Calculated properties

We ran GFN1-xTB (tight binding) on trigonal GeSi<sub>5</sub>C<sub>6</sub> [P3m1] (-4.5% biaxial strain in the (0001) plane) (remark: without LO-TO splitting) and found that its highest-frequency Γ mode without LO–TO splitting is 821 cm⁻¹.
We ran MACE-MPA-0 (machine-learned potential) on V4CN3 [Pmmm] and found that its mean atomic volume is 8.7 Å3/atom.
We ran r²SCAN on LiBF4 [Cmcm] (remark: doubtful) and found that its directionally averaged hole effective mass (harmonic mean) is 4.402 m0.
Experiment gives Si3N4 (phase not stated) a static permittivity of 7 (microwave). We ran PBEsol on willemite-II Si<sub>3</sub>N<sub>4</sub> and found that its static dielectric constant is 9.5.
We ran vdW-DF on monoclinic VWO<sub>5</sub> [Cc] and found that its formation energy is -2.42 eV atom⁻¹.
Measurements on KTaO3 (perovskite, Pm-3m) find a formation enthalpy of -2.919 eV/atom (powder, calorimetry). We ran PBEsol on KTaO3 [R-3] and found that its formation energy is -2.72 eV atom⁻¹.
When tetragonal SrPbZr<sub>2</sub>O<sub>6</sub> [I-42m] (+1.5% biaxial strain in the (001) plane) is calculated with mBJ (remark: doubtful), the directionally averaged hole effective mass (harmonic mean) is 1.721 m0.
We ran PBEsol on tetragonal YSc<sub>7</sub>N<sub>8</sub> [P4/mmm] and found that its unit-cell parameter a is 3.207 Å, its cell length c is 18.07 Å, its density ρ is 4.606 g/cm^3 and its average nearest-neighbor distance is 2.218 Å.
We ran r2SCAN+D3(BJ) on Mo4SSe7 [Pm] (-1% uniaxial strain along [100]) (remark: doubtful) and found that its conduction-band effective mass is 0.58 m0.
When triclinic H<sub>2</sub>TeO<sub>3</sub> [P1] is calculated with PBEsol (remark: doubtful), the distance from H to its farthest first-shell neighbor is 1.058 Å.
We ran PET-OMat-S+D3(BJ) (machine-learned potential) on rutile MgF<sub>2</sub> and found that its lowest zone-center optical phonon frequency (negative if imaginary) is -39.46 cm⁻¹.
When BaSrHf2O6 [P4/mmm] (+4.5% shear strain between [001] and [110]) is calculated with PBE, the E<sub>strain</sub> is 7.811 meV atom⁻¹ and the shearing stress is 3.847 GPa.
We ran GFN1-xTB (tight binding) on monoclinic Ir<sub>7</sub>Ni [C2/m] (-1.2% biaxial strain in the (100) plane) and found that its mean atomic volume is 14.7 Å3/atom.
We ran RPBE on orthorhombic WVO<sub>4</sub> [Cmmm] and found that its mean atomic volume is 11.1 Å3/atom.
When W2C [Pbcn] (-0.8% biaxial strain in the (001) plane) is calculated with PBE, the mean atomic volume is 12.5 Å3/atom.
When Li2Al2SiGe3O12 [P1] (-1.6% uniaxial strain along [100]) is calculated with PBE, the directionally averaged hole effective mass (harmonic mean) is 2.165 m0, the E<sub>strain</sub> is 1.553 meV atom⁻¹ and the σ (uniaxial, tension positive) is -2.580 GPa.
We ran r²SCAN on ZrNb5C6 [R32] (at 3 GPa) and found that its calculated band gap is 0.00 eV.
Measurements on unstrained AlSb (zincblende, F-43m) find a smallest direct gap of 2.3 eV (295 K, critical point E0, electroreflectance). We ran PBE+D3(BJ) on AlSb (+0.5% uniaxial strain along [111]) and found that its calculated minimum direct band gap is 1.487 eV.
When cubic Sr<sub>2</sub>HfGeO<sub>6</sub> [Fm-3m] is calculated with PBE+U, the calculated minimum direct band gap is 4.558 eV.
We ran EAM (force field) on trigonal WMoAl<sub>10</sub> [P312] and found that its bulk elastic modulus is 69 GPa.
When orthorhombic RuB<sub>4</sub> [Pnnm] (-1.2% uniaxial strain along [100]) is calculated with PBE, the mean atomic volume is 8.2 Å3/atom.
When orthorhombic InGaSe<sub>2</sub> [I222] is calculated with r²SCAN, the calculated band gap is 0.23 eV.
We ran PBE on orthorhombic HfGeSi<sub>2</sub>O<sub>8</sub> [P222<sub>1</sub>] and found that its conduction-band effective mass is 0.44 m0.
We ran PBEsol on orthorhombic AgBiPCl [Pmn2<sub>1</sub>] and found that its mean atomic volume is 23.2 Å3/atom.
We ran PBE on orthorhombic Si<sub>2</sub>N<sub>2</sub>O [Cmc2<sub>1</sub>] (+2.4% biaxial strain in the (001) plane, other dimensions held) and found that its E<sub>strain</sub> is 15.15 meV atom⁻¹ and its average in-plane stress (tensile positive) is 8.708 GPa.
We ran PBE on trigonal Co<sub>2</sub>NiSi<sub>6</sub> [P-3m1] (+2.4% biaxial strain in the (11-20) plane, other dimensions held) and found that its near-Fermi-level density of states (DOS, window half-width ≈ 0.2 eV) is 0.261 states/eV per atom and its average in-plane stress (tensile positive) is 8.396 GPa.
We ran r²SCAN on åkermanite-type Sr<sub>2</sub>FeSi<sub>2</sub>O<sub>7</sub> and found that its largest local magnetic moment (spin contribution) is 3.590 μB.
When RbH (Fm-3m) is measured, the optical gap is 4.91 eV (at an unstated temperature, by optical transmission). When rock-salt RbH [Fm-3m] is calculated with GW (G₀W₀@PBE), the calculated minimum direct band gap is 5.254 eV.
When monoclinic VPtS<sub>4</sub> [P2/m] is calculated with HSE06, the calculated band gap is 0.00 eV.
We ran PBEsol on cubic perovskite LaTiO<sub>3</sub> (+1.2% biaxial strain in the (001) plane) and found that its near-Fermi-level density of states (DOS, window half-width ≈ 0.2 eV) is 0.393 states/eV per atom, its E<sub>strain</sub> is 3.581 meV atom⁻¹ and its average in-plane stress (tensile positive) is 4.059 GPa.
When NaSn3 [Pm-3m] (+1.2% uniaxial strain along [001]) is calculated with PBEsol, the mean atomic volume is 25.7 Å3/atom.
When rhombohedral NiZnTe<sub>2</sub> [R3m] is calculated with HSE06, the calculated band gap is 0.00 eV.